r2SCAN meta-GGA run on calcite-type scandium borate (R-3c, No. 167) finished: electron effective mass m* = 1.48 mₑ
Stillinger-Weber (force field) run on cubic cadmium selenide (F-43m, No. 216), at 4.5 GPa finished: mean atomic volume = 25.7 Å³/atom; vs lab value: CdSe (P63mc) at ambient pressure: volume 28.05 Å³/atom (diffraction)